Sr2Ti2As2OF2 (I4/mmm): theory against experiment

Lattice constant c: experiment: 19.42 Å | calculated: r2SCAN 19.54 Å; PBEsol 19.33 Å
Lattice constant a: experiment: 4.049 Å | calculated: r2SCAN 4.035 Å; PBEsol 4.004 Å